Calculated properties

- Pd3Pt3Ge8 (Pm), Pm-type order, 75% pairs of dissimilar atoms: PET-OMat-S (machine-learned potential) formation energy per atom -0.4 eV per atom
- Cd3Zn2Te4Se (Cm): r2SCAN meta-GGA effective mass of electrons 0.10 m_e
- InGa2 (I4/mmm): OFR2 formation energy per atom 0.1 eV per atom
- Ba3Ga2O6 (I4/mmm), 20 GPa: r2SCAN meta-GGA reciprocal of the direction-averaged inverse hole effective mass 1.186 m_e
- MgCdSeTe (R3m): DFT (PBEsol) calculated Eg^dir 0.950 eV
- La4TaAs2Te (P2/m): HSE06 hybrid DFT mean atomic volume 31 Å^3/atom
- Na3Ag3As2 (R-3m): SCAN (remark: doubtful: it includes the strain energy of another functional's geometry) formation energy per atom -0.3 eV per atom
- Ag2Te2Se (C2/m), under biaxial strain of -1.5% in the (001) plane: HSE06 hybrid DFT density of electronic states g(E) within roughly 0.2 eV on either side of the Fermi level 0.361 states/eV per atom
- Mn3Sn (P63/mmc): DFT (PBEsol) lattice parameter a 5.368 angstrom, length of lattice vector c 4.248 angstrom, density 8.883 g/cc, average nearest-neighbor distance 2.494 angstrom, minimum first-shell distance around Sn 2.688 angstrom, maximum first-shell bond length around tin 2.718 angstrom
- IrRhPt4Al8 (P2/m): r2SCAN meta-GGA θD^el 417.1 K
- Pb3Te2Br2 (C2/m): r2SCAN meta-GGA incompressibility 15 GPa
- Ti2SiWC4 (P3m1): TPSS density of electronic states g(E) within roughly 0.2 eV on either side of the Fermi level 0.273 states/eV per atom
- Cu4Al (P2_13), under biaxial strain of +2% in the (001) plane: r2SCAN meta-GGA mean in-plane normal stress in the tension-positive convention 3.207 GPa
- Rb2CdGeSe4 (C2): PBEsol0 calculated bandgap energy 2.4 eV
- Ta2WGe2 (P4/mbm): WC density of electronic states g(E) within roughly 0.2 eV on either side of the Fermi level 0.539 states/eV per atom
- BaAl2SnO6 (P4/mmm): DFT (PBEsol) density of electronic states g(E) within roughly 0.2 eV on either side of the Fermi level 0.221 states/eV per atom
- TlRhSe2 (R-3m): DFT-LDA density of electronic states g(E) within roughly 0.2 eV on either side of the Fermi level 0.468 states/eV per atom, ⟨vF⟩ 3.897 10⁵ m/s
- NbMnNiAl (F-43m): MACE-MPA-0 (machine-learned potential) mean atomic volume 14 Å^3/atom
- Cs2CaSnO4 (P2/m): DFT (PBEsol) formation energy per atom -1.9 eV per atom
- Cu2GaScO4 (P-3m1): DFT (PBEsol) formation energy per atom -1.9 eV per atom
- MoPt3 (P63/mmc): vdW-DF calculated bandgap energy 0.0 eV
- HfMn2AsP (P4/nmm): r2SCAN meta-GGA formation energy per atom -0.5 eV per atom
- Sr2PtNi3 (R-3m): r²SCAN+rVV10 calculated bandgap energy 0.0 eV
- PtCoO2 (R-3m), -1% uniaxial strain along [1-100]: HSE06 hybrid DFT calculated bandgap energy 0.0 eV; vs observed: unstrained PtCoO2 (delafossite 3R, R-3m): band gap 0 eV (metallic, no gap)